Calculated properties

Task: estimate the mBEEF result for NaGaSi [P63/mmc].
Answer: volume 23 Å³/atom

Task: estimate the DD-r2SCANH result for RbMgSbCl6 [P312] (on the lattice of RbMgSbBr6).
Answer: theoretical smallest direct gap 6.015 eV

Task: estimate the PET-OMat-S (machine-learned potential) result for δ-AuSn (uniaxial [11-20] strain of -0.5%).
Answer: lowest optical phonon at the zone centre (negative if imaginary) 43.65 cm⁻¹

Task: estimate the GFN1-xTB (tight binding) result for ordered Sn0.4Si0.4Ge0.2 [R3m] (uniaxial [0001] strain of -2.4%).
Answer: energy relative to the unstrained cell 4.288 meV/atom and uniaxial stress, positive in tension -2.160 GPa

Task: estimate the LDA result for ordered BiGaS0.5Te2.5 [R3m].
Answer: density of states within about 0.2 eV of the Fermi level 0.203 states/eV per atom

Task: estimate the PBEsol result for CuAu-type CuInS2 (+1% (001) biaxial strain) (remark: without LO-TO splitting).
Answer: highest zone-center phonon 300 cm-1
Experimentally, unstrained CuInS2 (I-42d) has a highest zone-centre phonon of 328 cm⁻¹ (infrared spectroscopy).

Task: estimate the PET-MAD-S 1.6 (machine-learned potential) result for SrCaY2Au4Zn4 [C2/m].
Answer: formation energy -0.7 eV/atom

Q: What does PBEsol give for Nb5Ga [P2/m] (+0.75% uniaxial strain along [100]) (remark: doubtful: it relaxed to a cell whose proportions differ from the given one's by over 8%)?
A: The lowest optical phonon at the zone centre (negative if imaginary) is 93.21 cm⁻¹.

Q: What does PBEsol give for ordered Sn0.25Ge0.5Si0.25 [Pmm2]?
A: The volume is 25 Å³/atom.

Q: What does PBEsol give for PtAg3 [Pm-3m]?
A: The mean Fermi velocity is 8.176 10⁵ m/s, the Drude plasma energy (mean over directions) is 7.107 eV and the resistivity times mean free path, ρλ (mean over directions) is 9.454 10⁻¹⁶ Ω m².

Q: What does SevenNet-0 (machine-learned potential) give for ordered In0.25Ga0.75N [P-43m] (uniaxial [110] strain of -1%)?
A: The energy relative to the unstrained cell is 0.804 meV/atom and the uniaxial stress, positive in tension is -2.042 GPa.

Q: What does BLYP give for CsIn5Bi2 [P3m1] (on the lattice of CsNa5Bi2)?
A: The density of states within about 0.2 eV of the Fermi level is 0.630 states/eV per atom.

Task: estimate the HSE06 result for HfTiMoCu [F-43m].
Answer: volume 16 Å³/atom

Q: What does PBEsol give for tetragonal LaOF?
A: The mean electronic relative permittivity is 3.653, the long-wavelength refractive index (mean over directions) is 1.911 and the birefringence (extraordinary less ordinary index) is -0.115.

Task: estimate the HSE06 result for AgSn3 [P4/mmm].
Answer: formation energy 0.1 eV/atom

Task: estimate the HSE06 result for Y2CN2O2 [P-3m1] (keeping the Lu2CN2O2 lattice).
Answer: theoretical band gap 5.4 eV

Q: What does PBEsol+DMFT give for FeGa2Se4 [I-4]?
A: The largest lasting moment of a d shell in the paramagnet is 3.756 μB and the largest instantaneous moment of a d shell is 3.800 μB.

Task: estimate the r2SCAN result for ordered NaBa0.5Sr0.5As [P-4m2].
Answer: theoretical band gap 1.3 eV

Q: What does SG4 give for Nb6Cu3Ag [Amm2] ((010) in-plane biaxial strain of -2.25%, no out-of-plane cell relaxation)?
A: The density of states within about 0.2 eV of the Fermi level is 0.590 states/eV per atom.

Q: What does r2SCAN+rVV10 give for Sc2Hf3N4 [P-3m1]?
A: The formation energy is -2.0 eV/atom.

Q: What does r2SCAN give for Fr2Na2TeSe [Imma]?
A: The volume is 39 Å³/atom.

Task: estimate the r2SCAN result for ScRhGa [P-6m2].
Answer: resistivity times mean free path, ρλ (in the basal plane) 8.905 10⁻¹⁶ Ω m² and resistivity times mean free path, ρλ (along c) 29.10 10⁻¹⁶ Ω m²

Q: What does r2SCAN+D3(BJ) give for BiSeI [C2/m] (keeping the BiSI lattice)?
A: The theoretical smallest direct gap is 1.663 eV.
Experimentally, BiSeI (Pnma) has a smallest direct gap of 1.39 eV (film, room-temperature photoluminescence peak).

Task: estimate the HSE06+D3(BJ) result for P4Se3 [Pnma] (keeping the As4Se3 lattice).
Answer: theoretical band gap 2.3 eV